{"compound": "Sn₅STe₄", "space_group": "Imm2", "system": "under biaxial strain of +3% in the (100) plane", "method": "HSE06 hybrid DFT", "calculated energy gap [eV]": 0.28}
{"compound": "Pb2CdBeS4", "space_group": "P3m1", "system": "on the lattice of Pb2CdBeSe4", "method": "DFT (PBEsol)", "calculated energy gap [eV]": 0.82}
{"compound": "MgSiO3 post-perovskite", "space_group": "Cmcm", "system": "+1.2% uniaxial strain along [100]", "method": "DFT (PBEsol)", "remark": "doubtful", "hole conductivity effective mass (directional harmonic mean) [m₀]": 1.547}
{"compound": "orthorhombic SrCuO₂", "method": "r2SCAN meta-GGA", "unit-cell edge length a [Å]": 3.598, "cell length b [Å]": 16.20, "lattice constant c [Å]": 3.930, "D_calc [g/cm³]": 5.310, "mean distance to the closest neighbouring atom [Å]": 2.043, "d_min(Cu–first shell) [Å]": 1.893, "expt.": "a = 3.574, b = 16.332, c = 3.911 Å (orthorhombic, zigzag Cu-O chains, powder X-ray diffraction, on the paper's own axes), density = 5.32 g/cm³ (single crystal, X-ray density)"}